DFT results

Q: What does r2SCAN give for tungstia (Pbca) (remark: doubtful)?
A: The unit-cell edge length a is 7.442 Å, the mean nearest-neighbour distance is 1.801 Å and the closest interatomic contact involving tungsten is 1.778 Å.

Task: estimate the PBE+U result for Sr2Fe7F18 (P-1).
Answer: unit-cell edge length a 7.046 Å, lattice parameter b 7.487 Å and c lattice constant 7.784 Å

Q: What does PBE give for Ga2PSb (R3m)?
A: The unit-cell edge length a is 4.149 Å, the c lattice constant is 40.70 Å, the theoretical density is 4.797 g/cm3, the mean nearest-neighbour distance is 2.481 Å, the distance from gallium to the closest atom in its first coordination shell is 2.374 Å and the distance from Ga to its farthest first-shell neighbor is 2.693 Å.

Task: estimate the PBE result for SnSi2O6 (C2) (-1.5% uniaxial strain along [100]).
Answer: unit-cell edge length a 9.223 Å, lattice parameter b 4.975 Å, c lattice constant 5.795 Å, theoretical density 3.384 g/cm3, mean nearest-neighbour distance 1.669 Å and distance from tin to the closest atom in its first coordination shell 1.952 Å

Q: What does LDA give for GeSi5N8 (Pm)?
A: The unit-cell edge length a is 7.640 Å, the lattice parameter b is 2.925 Å, the c lattice constant is 7.663 Å, the theoretical density is 3.633 g/cm3, the mean nearest-neighbour distance is 1.734 Å and the conventional unit cell angle β is 119.8 deg.

Task: estimate the PBE result for δ2-molybdenum mononitride (ε_[0001] = -2.4%, uniaxial).
Answer: unit-cell edge length a 2.877 Å, c lattice constant 5.537 Å, theoretical density 9.198 g/cm3, mean nearest-neighbour distance 2.162 Å, distance from molybdenum to the closest atom in its first coordination shell 2.162 Å and distance from Mo to its farthest first-shell neighbor 2.162 Å
As measured, unstrained MoN (hexagonal) has a density of 9.2 g/cm³ (298 K).

Q: What does PBEsol give for CdRuP2 (R3m)?
A: The unit-cell edge length a is 3.806 Å, the c lattice constant is 19.39 Å, the theoretical density is 5.640 g/cm3 and the mean nearest-neighbour distance is 2.296 Å.

Q: What does PBE give for cubic lanthanum cobaltate?
A: The unit-cell edge length a is 3.835 Å, the theoretical density is 7.239 g/cm3 and the mean nearest-neighbour distance is 2.076 Å.
Experimentally, it has a = 3.82 Å (diffraction). Experimentally, LaCoO3 (perovskite, R-3c) has a density of 7.3 g/cm³ (from unit-cell volume).